| Compound | Symmetry | System | Functional | Remark | Result | measured |
|---|---|---|---|---|---|---|
| CdSn<sub>4</sub>Se<sub>4</sub>Te | Imm2 | on the lattice of CdZn4Se4Te | PET-OMat-S (machine-learned potential) | - | lowest zone-center optical phonon frequency (negative if imaginary) -102.7 cm^-1 | - |
| MnZnO<sub>2</sub> | P-4m2 | - | MS1 | - | atomic volume 12.7 Å3/atom | - |
| Sr3SiO | Imma | - | DFT (PBEsol) | - | compression modulus 51 GPa | - |
| Cd2ZnSeTeS | Cc | - | r2SCAN meta-GGA | - | hole effective mass (harmonic mean over directions) 0.330 m₀; maximum zone-centre phonon frequency ω<sub>max</sub> of the modelled cell 292.4 cm^-1; mixing energy relative to Cd<sub>2</sub>ZnSeTe<sub>2</sub> and Cd<sub>2</sub>ZnSeS<sub>2</sub> in the Cmc21 structure 8.407 meV atom⁻¹ | - |
| Na<sub>2</sub>AuCoO<sub>4</sub> | Cm | +1.5% biaxial strain in the (100) plane, other dimensions held | r2SCAN meta-GGA | - | calculated electronic band gap 1.53 eV | - |
| SrMnRuAs<sub>2</sub> | F222 | - | DFT (PBEsol) | not the ground state | formation enthalpy -0.59 eV atom⁻¹ | - |
| Rb<sub>2</sub>CrF<sub>5</sub> | P4/mmm | - | PET-OMat-S+D3(BJ) (machine-learned potential) | - | atomic volume 19.4 Å3/atom | Rb2CrF5 (Pnma): volume = 16.11 Å³/atom (diffraction) |
| K<sub>2</sub>NaH<sub>2</sub>F | Cm | - | evGW0@r2SCAN | - | calculated electronic band gap 6.54 eV | - |
| Cu<sub>2</sub>Al | P4/nmm | - | r2SCAN+SOC | - | DOS within ~0.2 eV of E<sub>F</sub> 0.359 states/eV per atom | - |
| Cd2Hg2SSe3 | P3m1 | - | PET-OMAD-S (machine-learned potential) | - | atomic volume 27.6 Å3/atom | - |
| Sc<sub>2</sub>Pd<sub>2</sub>HgAu | Amm2 | - | rev-vdW-DF2 | - | DOS within ~0.2 eV of E<sub>F</sub> 0.456 states/eV per atom | - |
| CdZn<sub>3</sub>S<sub>3</sub>Se | R3m | +3% shear strain between [0001] and [11-20] | r2SCAN meta-GGA | without LO-TO splitting | maximum zone-center phonon frequency (no LO-TO splitting) 338 cm^-1 | - |
| NaLi3HfS4 | P-43m | - | DFT (PBEsol) | - | static dielectric constant κ 6.0 | - |
| LaIr<sub>3</sub>B<sub>2</sub> | P6/mmm | - | DFT (PBEsol) | - | DOS within ~0.2 eV of E<sub>F</sub> 0.381 states/eV per atom | - |
| Be<sub>4</sub>SeO<sub>3</sub> | P-43m | - | DFT (PBEsol) | - | compression modulus 154 GPa | - |
| Ba<sub>2</sub>ZnWO<sub>6</sub> | Fm-3m | +1.2% biaxial strain in the (110) plane | PET-OMAD-S (machine-learned potential) | - | total energy per atom referenced to zero strain 2.892 meV atom⁻¹; average of the two in-plane principal stresses (tension taken as positive) 2.852 GPa | - |